First-principles data

According to r2SCAN+rVV10, GeBi2Te4 in R-3m (-3.6% uniaxial strain along [1-100]) has a lattice parameter c of 42.56 Å, a density of 7.407 g cm⁻³, a ⟨d_NN⟩ of 2.995 Å, a min. Te–1NN distance of 2.960 Å, a longest Te bond length in the first coordination shell of 3.255 Å and a strain averaged over the two transverse directions of 1.167 %. Experimentally, unstrained GeBi2Te4 (R-3m) has a = 4.328, c = 41.358 Å (powder XRD). Experimentally, unstrained GeBi2Te4 (trigonal, R-3m) has a density of 7.512 g/cm³ (X-ray density).

According to HSE, BaCd2N2 in No. 164 has a computed bandgap energy of 0.75 eV.

At the r2SCAN-L level, Al6N2P2SbAs in P1 (remark: doubtful: it includes the strain energy of another functional's geometry) shows an enthalpy of formation of -0.66 eV per atom.

At the PET-OMAD-S+D3(BJ) (machine-learned potential) level, Mg3HfTi2Ir3Al3 in Imm2 shows an aggregate shear-wave velocity V_S of 2.642 km/s and a Debye temperature from elastic wave velocities of 358.1 K.

At the CHGNet 0.3.0 (machine-learned potential) level, stannite Cu2MnSnSe4 (biaxial ε_∥ = +1%, (001) plane) (remark: without LO-TO splitting) shows a top zone-centre optical mode of 158 cm⁻¹.

At the r²SCAN level, NiAuTe in P4/nmm shows a volume of 18.5 Å³/atom.

At the r²SCAN level, SrIn2 in I41/amd shows a volume of 32.4 Å³/atom.

According to MACE-MPA-0 (machine-learned potential), Hg5S3SeTe in No. 160 has an enthalpy of formation of -0.14 eV per atom.

According to r²SCAN, AuPd2 in No. 71 has a density of 14.34 g cm⁻³, a ⟨d_NN⟩ of 2.808 Å, a unit-cell parameter a of 2.817 Å, a cell length b of 3.982 Å, a lattice parameter c of 8.462 Å and a ⟨d_NN⟩ (Pd site, 12-fold coordination) of 2.817 Å.

According to r2SCAN+SOC, HfZrMoN2 in R3m has a N(E) within ~0.2 eV of E_F of 0.430 states/eV per atom.

According to r²SCAN, Ba4Te3O in No. 221 (remark: without LO-TO splitting) has a top zone-centre optical mode of 130 cm⁻¹.

According to LDA, antiperovskite Sc3InN ([111] axis strained uniaxially by -1%) has a lowest ω_opt(Γ) (< 0 if imaginary) of 155.0 cm⁻¹.

According to PET-MAD-S 1.6 (machine-learned potential), ZrSi2-type HfGe2 has a lowest ω_opt(Γ) (< 0 if imaginary) of 73.48 cm⁻¹.

At the r²SCAN level, GaS in Pnnm (+1% uniaxial strain along [100]) shows a lowest ω_opt(Γ) (< 0 if imaginary) of 67.73 cm⁻¹, an average electronic part of the relative permittivity of 6.319 and an orientationally averaged refractive index in the long-wavelength limit of 2.514. In experiments on unstrained GaS (P63/mmc), the refractive index is 2.715 (at 633 nm). In experiments on unstrained GaS (hexagonal, P63/mmc), the electronic permittivity is 6.7 (in the basal plane).

At the GGA-PBEsol level, Nb2V2Au3 in No. 156 (remark: not the ground state; doubtful: two programs disagree under PBEsol) shows a largest atomic spin magnetic moment of 0.953 Bohr magnetons.

At the PET-MAD-S 1.6 (machine-learned potential) level, HfTiSi2S8 in No. 119 ([100] axis strained uniaxially by -0.75%) shows a strain energy E_s of 0.369 meV atom⁻¹ and a σ (uniaxial, tension positive) of -0.798 GPa.